GeSi2O6 [C222] / revPBE / volume 15.0 Å³/atom
ordered InSe0.125S0.125Te0.75 [Cmm2], under an applied pressure of 2 GPa / GGA-PBE / volume 29.9 Å³/atom
rhombohedral Sb2Se3 [R-3m] / PBE+D3(BJ) / volume 26.3 Å³/atom; vs measured: Sb2Se3 (Pnma): volume = 27.09 Å³/atom (diffraction)
TaRu2N3 [P-3m1], at 9 GPa / GGA-PBEsol / volume 9.5 Å³/atom
Nb2CN [Pmmm], Pmmm site ordering / SevenNet-l3i5 (machine-learned potential) / volume 11.3 Å³/atom
trigonal Se [P3_221], -2.25% strain applied along the [11-20] axis / PBE+D3(BJ) / volume 24.1 Å³/atom; vs measured: unstrained Se (P3221): volume = 27.10 Å³/atom (diffraction)
K2CoSe2 [Ibam], alternating spin-up and spin-down (110) planes / GGA-PBEsol / volume 27.3 Å³/atom
CuZr [Cm], -0.5% biaxial strain in the (001) plane / r²SCAN / volume 17.3 Å³/atom